Calculated properties

SeTeV₂ (space group P6̄m2, no. 187)
functional: DFT-PBEsol
remark: not the ground state
formation energy per atom: -0.29 eV atom⁻¹

erbium disilicide (space group P6/mmm, no. 191), +1% axial strain in the [0001] direction
functional: DFT-PBEsol
length of lattice vector a: 4.006 angstrom
cell parameter along the c axis: 3.841 angstrom
crystal density: 6.950 g/cc
average nearest-neighbor distance: 2.544 angstrom
shortest Si nearest-neighbour distance: 2.313 angstrom
longest Si–X distance (X = first-shell neighbor): 2.313 angstrom
lab value: unstrained ErSi2 (AlB2 type, P6/mmm): a = 3.79, c = 4.085 Å; unstrained ErSi2 (P6/mmm): density 7.31 g/cm³ (X-ray density)

GePbSSe (space group R3m, no. 160)
functional: vdW-DF-cx
remark: without LO-TO splitting
highest Γ-point phonon frequency: 203 cm-1

F₄SnSr (space group P4/nmm, no. 129)
functional: rev-vdW-DF2
crystal density: 4.907 g/cc
average nearest-neighbor distance: 2.280 angstrom
length of lattice vector a: 4.314 angstrom
cell parameter along the c axis: 10.27 angstrom
average distance from the Sr site to its 4 nearest neighbors: 2.483 angstrom
lab value: a = 4.175, c = 11.448 Å (tetragonal)

GeNiSiTi (space group Pmn2₁, no. 31)
functional: MS2
theoretical band gap: 0.00 eV

Mn5B2As (space group I4/mcm)
functional: DFT-PBE
length of lattice vector a: 5.610 angstrom
cell parameter along the c axis: 10.56 angstrom

CrSiTm (space group Pnma, no. 62)
functional: DFT-PBE
remark: 4f levels left out
theoretical Eg sampled on the k-grid (possibly larger than the full-zone gap, set to 0 when less than 0.1 eV): 0.00 eV

InSbSeTe₂ (space group R3m, no. 160)
functional: r²SCAN+D3(BJ)
remark: doubtful: it includes the strain energy of another functional's geometry
formation energy per atom: -0.32 eV atom⁻¹

CoRh (space group P6̄m2, no. 187), +2.4% equibiaxial strain in (101̄0)
functional: DFT-PBE
near-Fermi-level density of states (DOS, window half-width ≈ 0.2 eV): 1.048 states/eV per atom
mean Fermi speed: 3.709 10⁵ m/s
near-EF spin polarization: -28.12 %
maximum spin magnetic moment on a single atom: 2.008 μ_B

hexagonal-diamond Ge (space group P63/mmc), +1.5% shear strain between [1-100] and [0001]
functional: Tersoff (force field)
lowest q = 0 optical phonon frequency ν_opt (minus sign if imaginary): 110.5 cm-1

chalcopyrite zinc germanium diarsenide (space group I4̄2d, no. 122)
functional: DFT-PBE
G_VRH: 36.82 GPa
E_VRH: 91.51 GPa
elastic stiffness c11: 93.33 GPa
elastic stiffness c12: 42.00 GPa
elastic stiffness c13: 42.55 GPa
elastic stiffness c33: 92.74 GPa

Li2ClBr (space group R-3m)
functional: DFT (LDA)
crystal density: 3.154 g/cc
average nearest-neighbor distance: 2.549 angstrom
length of lattice vector a: 3.640 angstrom
cell parameter along the c axis: 17.79 angstrom
average distance from the Li site to its 6 nearest neighbors: 2.573 angstrom

AgAu (space group R3̄m, no. 166)
functional: DFT-PBE
incompressibility: 114 GPa

C₂Hf₃N₃Zr₂ (space group R3m, no. 160), -0.8% equibiaxial strain in (0001)
functional: PET-OMAD-S (machine-learned potential)
elastic strain energy: 2.095 meV atom⁻¹
average in-plane stress (tensile positive): -3.566 GPa

AgAl (space group P6̄m2, no. 187), +0.8% equibiaxial strain in (0001)
functional: DFT-PBEsol
strain perpendicular to the (0001) plane: -0.536 %

Fe3Ni3Si2 (space group Pmmm)
functional: DFT (LDA)
near-Fermi-level density of states (DOS, window half-width ≈ 0.2 eV): 0.764 states/eV per atom
near-EF spin polarization: -57.98 %
maximum spin magnetic moment on a single atom: 2.012 μ_B

AgI₂Tl (space group I4/mcm, no. 140), +1% equibiaxial strain in (001)
functional: AM05
theoretical band gap: 1.24 eV

δ-Al3Ni2 (space group P-3m1), +1.6% uniaxial strain along [0001], other dimensions held
functional: PW91
theoretical band gap: 0.00 eV

VSnTe4 (space group P2/m)
functional: rVV10
remark: not the ground state
theoretical band gap: 0.00 eV

CdPSbSn (space group R3m, no. 160)
functional: PBE+D3(BJ)
G_VRH: 17.80 GPa
E_VRH: 47.12 GPa
elastic stiffness c11: 83.99 GPa
elastic stiffness c12: 38.06 GPa
elastic stiffness c13: 20.40 GPa
elastic stiffness c33: 77.72 GPa

CoPt3Si4 (space group Pm)
functional: PET-OMat-S (machine-learned potential)
remark: without LO-TO splitting
highest Γ-point phonon frequency: 441 cm-1

cubic barium zirconium oxide, +2% equibiaxial strain in (111)
functional: DFT-PBEsol
V/N: 15.0 Å³ per atom
lab value: unstrained BaZrO3 (Pm-3m): volume 14.73 Å³/atom (diffraction)

GeSi2O6 (space group C2)
functional: DFT-PBE
remark: without LO-TO splitting
highest Γ-point phonon frequency: 1092 cm-1

AlGaSc₂Se₆ (space group Cm, no. 8)
functional: DFT-r2SCAN
V/N: 23.6 Å³ per atom

wurtzite boron monophosphide, at 5 GPa
functional: DFT-r2SCAN
lowest q = 0 optical phonon frequency ν_opt (minus sign if imaginary): 222.8 cm-1
mean high-frequency relative permittivity: 8.672
lab value: BP (zincblende, F-43m) at ambient pressure: electronic permittivity 8.6

CHf₂NZr (space group R3m, no. 160), -1% equibiaxial strain in (0001)
functional: DFT-r2SCAN
V/N: 14.5 Å³ per atom

YbCrMnBi2 (space group P3m1)
functional: PET-OMat-S (machine-learned potential)
remark: doubtful: it relaxed to a cell whose proportions differ from the given one's by over 8%
lowest q = 0 optical phonon frequency ν_opt (minus sign if imaginary): 51.53 cm-1

AsScSe₂Te, 2D slab
functional: DFT-PBE
length of lattice vector a: 3.940 angstrom
average nearest-neighbor distance: 2.738 angstrom
thickness between the outermost atoms: 6.439 angstrom

Al4As3PO16 (space group I-4), +1.5% uniaxial strain along [001]
functional: HSE06@PBE
theoretical band gap: 6.28 eV

GeO₈SiZr₂ (space group Cm, no. 8)
functional: DFT-HSE06
theoretical smallest valence-to-conduction band gap at the same k-point: 5.471 eV

Ga2AlP3 (space group I-4m2), +0.75% biaxial strain in the (001) plane
functional: PBE+D4
theoretical band gap: 1.58 eV

Cu₂In (space group P6₃/mmc, no. 194), constrained to the Au₂In lattice
functional: DFT-PBE
average nearest-neighbor distance: 2.833 angstrom
mean distance between the Cu site and its first-shell neighbors: 3.070 angstrom